Calculated properties

When MgCdSe2 in I-42d is calculated with GGA-PBEsol, the heat of formation is -0.89 eV/atom.
We ran MACE-MPA-0 (machine-learned potential) on Cr3PO7 in No. 160 and found that its volume per atom is 11.9 A^3/atom.
When HfZr2Ti2N5 in No. 166 (uniaxially strained by -1% along [0001]) is calculated with RPBE, the electronic DOS in a window of about ±0.2 eV centered on the Fermi energy is 0.350 states/eV per atom.
We ran GGA-PBE on SnF2 in No. 92 and found that its volume per atom is 20.0 A^3/atom. As measured, SnF2 (P212121) has a volume of 18.11 Å³/atom (diffraction).